formula  symmetry  method  remark  calculated energy gap [eV]  measured
trigonal GeSiTe3  P-31m  DFT-HSE06  -  0.00  -
orthorhombic Cs5RbPtTe2  Amm2  DFT-HSE06  -  2.27  -
monoclinic Ag12Cd12Ga11CmTe36  Cm  DFT-HSE06  -  0.84  -
orthorhombic ordered In0.5Ga0.5As  Pmn21  DFT-HSE06  -  0.69  In0.5Ga0.5As (alloy, F-43m): band gap = 0.72 eV (polycrystal, 300 K, direct, n = 5e16 to 2.5e18 cm-3, photoconductivity)
trigonal Hg2Zn2Ti9N8  P-3m1  DFT-r2SCAN  -  0.00  -
rhombohedral VW6O12  R-3  DFT-HSE06  -  1.02  -
MgSc2Te4  R-3m  DD-r2SCANH with spin-orbit coupling  -  1.50  -
triclinic Cu2WMoO8  P-1  DFT-HSE06  -  3.44  -
tetragonal Ba3Ca4H12BrCl  I4mm  DFT-HSE06  -  1.34  -
rhombohedral GaAlSeS  R3m  DFT-HSE06  -  2.25  -
Ba3ZnSi2  P21/c  DFT-HSE06  -  0.80  -
rhombohedral La6WO12  R-3  DFT-HSE06  -  4.56  -
MnP-type platinum monogermanide  -  DFT-r2SCAN  -  0.00  band gap = 0 eV (a metal, no gap)
monoclinic Cd2O(O2)  P21/c  DFT-r2SCAN  -  0.93  -
monoclinic tantalum triselenide  P21/m  rev-vdW-DF2  -  0.00  -
Hg4SnSe6  C222  DFT-HSE06  -  0.70  -
tetragonal K2Ba10Sb(BO3)6I  I4/mcm  DFT-r2SCAN  -  1.07  -
hexagonal boron nitride  P63/mmc  DFT-HSE06  -  4.76  band gap = 6.4 eV (hexagonal, approximate)
rhombohedral MnNi3Al4  R-3m  DFT-r2SCAN  -  0.00  -
trigonal RbNaCa2I6  P-31m  DFT-HSE06  -  5.15  -
monoclinic TiVO4  C2/m  r2SCAN+U+rVV10  -  0.75  -
trigonal KAgGeF6  P321  DFT-HSE06  -  4.95  -
monoclinic B2SO6  C2/m  DFT-HSE06  -  8.08  -
trigonal Sc3Mg8Al  P-3m1  DFT-r2SCAN  -  0.00  -
monoclinic K7Na8MoC16  Pm  DFT-r2SCAN  -  0.92  -
triclinic Li7Ba6Cu3MgGe4Si2S24  P1  DFT-HSE06  -  2.95  -
orthorhombic tungsten hexafluoride  -  DFT-HSE06  -  6.96  -
triclinic Ba24In15BiP32  P1  HSEsol  -  1.20  -
RaTe  P63/mmc  DFT-HSE06  -  2.69  -
MgScZrN3  C2/m  DFT-HSE06  -  1.57  -
orthorhombic K2PtTe2  Immm  DFT-HSE06  -  1.52  -
cubic TmAG  Ia-3d  DFT-r2SCAN  4f levels left out  5.45  -